Simulation summary

ordered Sn0.5Si0.5O2 [Pmn2_1], biaxial ε_∥ = -0.75%, (100) plane | GGA-PBEsol | energy relative to the unstrained structure: 1.615 meV atom⁻¹ | mean biaxial stress (tension positive): -3.157 GPa
GaHfP2F [P-6m2] | HSE06 hybrid DFT | calculated electronic band gap: 0.4 eV
NiGe2 [Cmce], biaxial ε_∥ = +1%, (001) plane | vdW-DF-cx | cell volume per atom: 15 Å^3/atom
InSbTe2Se, 2D sheet | GGA-PBE | calculated electronic band gap: 0.4 eV
ordered Mg0.5Zn0.5O [R-3m], ε_[0001] = -1%, uniaxial | DFT-LDA | one-third of the trace of the high-frequency dielectric tensor: 4.152 | directionally averaged long-wavelength refractive index: 2.038 | Δn (n_e − n_o): -0.044
WTi2V2C5 [R3m] | GFN1-xTB (tight binding) (remark: without LO-TO splitting) | ω_max(Γ): 666 cm^-1
MnFePtNi [Pmmm], ε_[100] = +2.4%, uniaxial | WC | magnetization M: 1.7 Bohr magnetons per atom
2H-WSe2 | rVV10 | direction-averaged hole mass m_h (harmonic mean): 0.885 mₑ; vs experiment: WSe2 (1H monolayer, P63/mmc): hole mass 0.42 m_e (monolayer, doped, scanning SET compressibility)
cubic GeTe | PBEsol0 (remark: doubtful) | calculated electronic band gap: 1.0 eV; vs experiment: GeTe (amorphous): optical gap 0.5 eV (300 K, photon energy where absorption coefficient is 100 cm-1, optical absorption)
Hf2ZrS3Se3 [P3m1], biaxial ε_∥ = -0.75%, (0001) plane | rev-vdW-DF2 | cell volume per atom: 23 Å^3/atom
cubic CsCdCl3 [Pm-3m] | GGA-PBEsol | calculated E_g^dir: 2.279 eV; vs experiment: CsCdCl3 (P63/mmc): optical gap 4.75 eV (optical absorption)
Ag3Cu3Sn2 [Pmm2], biaxial ε_∥ = +1%, (001) plane | MACE-MPA-0 (machine-learned potential) | energy relative to the unstrained structure: 0.901 meV atom⁻¹ | mean biaxial stress (tension positive): 0.844 GPa